Simulation summary

When lithium zinc thiophosphate (LiZnPS₄) [I4̄] is calculated with r2SCAN+rVV10, the volume is 20 Å³/atom. Experimentally, it has a volume of 20.96 Å³/atom (diffraction).

We ran r2SCAN meta-GGA on CeNi2Al5 [Immm] and found that its volume is 17 Å³/atom. Experimentally, CeNi2Al5 (Immm) has a volume of 16.70 Å³/atom (diffraction).